| Formula | Symmetry | System | measured | Functional | Remark | Result |
|---|---|---|---|---|---|---|
| trigonal Ag7In3 | No. 156 | ε = +1.6% along [0001], all other strain components zero | - | DFT (PBE) | doubtful: the k-mesh, or the interpolation on it, may be too coarse | ΔE vs. the undeformed cell 1.392 meV atom⁻¹; uniaxial stress (tension positive) 1.199 GPa |
| trigonal AlB2P2Sb | No. 156 | at a pressure of 10 GPa | - | DFT (PBE) | - | atomic volume 15.7 A^3/atom |
| OsAs2 | Pnnm | on the lattice of FeAs2 | OsAs2 (Pnnm): optical gap 0.9 eV (at 300 K, by optical reflection, on a polycrystal) | B3LYP | - | calculated band gap 1.77 eV |
| rock-salt VN | Fm-3m | - | volume 8.79 Å³/atom (diffraction) | DFT (PBEsol) | - | atomic volume 8.5 A^3/atom |